Calculated properties

We ran r2SCAN+rVV10 on Fe₃CoGa (Cm, no. 8) and found that its maximum atomic magnetic moment μ_max is 2.90 μ_B, its magnetic polarization J is 1.87 T, its absolute spin polarisation at the Fermi level is 26 % and its magnetic energy difference ΔE = E_other − E_FM (lowest-energy other order) is 57 meV per magnetic atom. When Y₃Fe₄GaO₁₂ (I4̄2d, no. 122) is calculated with r2SCAN+U, the maximum atomic magnetic moment μ_max is 3.99 μ_B, the magnetic polarization J is 0.00 T and the magnetic energy difference ΔE = E_other − E_FM (lowest-energy other order) is -160 meV per magnetic atom. When Y3Fe4GaO12 (garnet, Ia-3d) is measured, the saturation magnetisation is 0.04 T. We ran DFT-r2SCAN on Gd2AgAl3 (Pmm2) (remark: the magnetic order is undecided) and found that its maximum atomic magnetic moment μ_max is 7.25 μ_B, its magnetic polarization J is 1.34 T, its absolute spin polarisation at the Fermi level is 6 % and its magnetic energy difference ΔE = E_other − E_FM (lowest-energy other order) is 9 meV per magnetic atom. When Fe₃Pd₈ (C2/m, no. 12) is calculated with DFT-r2SCAN, the maximum atomic magnetic moment μ_max is 3.53 μ_B, the magnetic polarization J is 0.90 T, the absolute spin polarisation at the Fermi level is 50 % and the magnetic energy difference ΔE = E_other − E_FM (lowest-energy other order) is 39 meV per magnetic atom. When Y₄Co₄Ga (C2/m, no. 12) is calculated with r2SCAN+rVV10 (remark: the magnetic order is undecided), the maximum atomic magnetic moment μ_max is 1.41 μ_B, the magnetic polarization J is 0.00 T, the absolute spin polarisation at the Fermi level is 0.00 % and the magnetic energy difference ΔE = E_other − E_FM (lowest-energy other order) is 0.0 meV per magnetic atom. When Pr₂NdSi₂ (P4/mbm, no. 127) is calculated with DFT-r2SCAN (remark: 4f moments left out; the magnetic order is undecided), the maximum atomic magnetic moment μ_max is 0.13 μ_B, the magnetic polarization J is 0.06 T and the absolute spin polarisation at the Fermi level is 31 %. When PbTiS₂ (R3̄m, no. 166) is calculated with DFT-r2SCAN (remark: the magnetic order is undecided), the maximum atomic magnetic moment μ_max is 0.40 μ_B, the magnetic polarization J is 0.07 T, the absolute spin polarisation at the Fermi level is 35 % and the magnetic energy difference ΔE = E_other − E_FM (lowest-energy other order) is -1 meV per magnetic atom. We ran DFT-r2SCAN on IrSi₇O₁₆ (C2, no. 5) (remark: the magnetic order is undecided) and found that its maximum atomic magnetic moment μ_max is 1.25 μ_B, its magnetic polarization J is 0.10 T and its magnetic energy difference ΔE = E_other − E_FM (lowest-energy other order) is 0.0 meV per magnetic atom. We ran r2SCAN+U on trirutile NiSb₂O₆ and found that its maximum atomic magnetic moment μ_max is 1.71 μ_B, its magnetic polarization J is 0.00 T and its magnetic energy difference ΔE = E_other − E_FM (lowest-energy other order) is -6 meV per magnetic atom. Experimentally, it has an ordered moment of 1.6 μB (for Ni, 1.5 K, neutron powder diffraction). We ran DFT-r2SCAN on Ti₄₇TaIn₁₆ (Cm, no. 8) (remark: the magnetic order is undecided) and found that its maximum atomic magnetic moment μ_max is 1.12 μ_B, its magnetic polarization J is 0.00 T, its absolute spin polarisation at the Fermi level is 1 % and its magnetic energy difference ΔE = E_other − E_FM (lowest-energy other order) is -25.5 meV per magnetic atom. When Mn16O31Se (Fmm2) is calculated with r2SCAN+U (remark: the magnetic order is undecided), the maximum atomic magnetic moment μ_max is 2.77 μ_B, the magnetic polarization J is 0.91 T, the absolute spin polarisation at the Fermi level is 100 % and the magnetic energy difference ΔE = E_other − E_FM (lowest-energy other order) is -7 meV per magnetic atom. We ran r2SCAN+U on Ni8Sn7V(BO3)16 (R-3) (remark: the magnetic order is undecided) and found that its maximum atomic magnetic moment μ_max is 1.74 μ_B, its magnetic polarization J is 0.02 T and its magnetic energy difference ΔE = E_other − E_FM (lowest-energy other order) is -3 meV per magnetic atom. When Re₃Fe₂Si₃ (P6₃/mcm, no. 193) is calculated with DFT-r2SCAN, the maximum atomic magnetic moment μ_max is 2.14 μ_B, the magnetic polarization J is 0.00 T, the absolute spin polarisation at the Fermi level is 0.00 % and the magnetic energy difference ΔE = E_other − E_FM (lowest-energy other order) is -116 meV per magnetic atom. When 1T-VS₂ is calculated with r2SCAN+rVV10 (remark: the magnetic order is undecided), the maximum atomic magnetic moment μ_max is 1.05 μ_B, the magnetic polarization J is 0.22 T, the absolute spin polarisation at the Fermi level is 70 % and the magnetic energy difference ΔE = E_other − E_FM (lowest-energy other order) is 3 meV per magnetic atom. When kusachiite (Bi₂CuO₄) is calculated with DFT-r2SCAN, the maximum atomic magnetic moment μ_max is 0.62 μ_B, the magnetic polarization J is 0.00 T and the magnetic energy difference ΔE = E_other − E_FM (lowest-energy other order) is -11 meV per magnetic atom. In the lab, Bi2CuO4 (P4/ncc) shows an ordered moment of 0.85 μB (for Cu, by neutron diffraction). When Cs₂₄Pr₇WO₂₄ (Cm, no. 8) is calculated with r2SCAN0 (remark: 4f moments left out; the magnetic order is undecided), the maximum atomic magnetic moment μ_max is 0.22 μ_B and the magnetic polarization J is 0.01 T.